Simulation summary

SevenNet-l3i5 (machine-learned potential) predicts that Ba2CdB6O12 (No. 148) (shear strain of +3% between the [1-100] and [0001] directions) has an E_strained − E_unstrained of 0.359 meV/atom and a shear stress of 0.302 GPa. DFT (PBEsol) gives W2Ta2Si3Ge (No. 25) a density of states within about 0.2 eV of the Fermi energy of 0.530 states/eV per atom. r2SCAN meta-GGA gives Na3Y3Se5S (No. 8) (P = 1 GPa) a lowest ω_opt(Γ) (< 0 if imaginary) of 86.78 cm^-1, an average electronic part of the relative permittivity of 5.327 and an isotropically averaged refractive index n(λ → ∞) of 2.308. DFT (PBEsol) gives YGaO3 (No. 12) a lowest ω_opt(Γ) (< 0 if imaginary) of -48.16 cm^-1, an average electronic part of the relative permittivity of 4.288 and an isotropically averaged refractive index n(λ → ∞) of 2.071. PET-OMAD-S (machine-learned potential) predicts that AlB2-type MgB2 (P6/mmm) (remark: without LO-TO splitting) has a highest optical phonon frequency at Γ of 748 cm^-1. DFT (PBEsol) predicts that RuCuAl4 (P21/m) (+3% uniaxial strain along [001]) (remark: doubtful) has an applied uniaxial stress (σ > 0 for tension) of 4.488 GPa. DFT (PBE) predicts that MnFeGa2F10 (No. 12) (+1.5% equibiaxial strain in (001)) has a net spin moment of 0.6 μB/atom. PET-OMat-S (machine-learned potential) predicts that Au (uniaxially strained by -1.6% along [001]) has an average volume per atom of 18 Å³ per atom. Experimentally, unstrained Au (Fm-3m) has a volume of 16.88 Å³/atom (293 K, diffraction).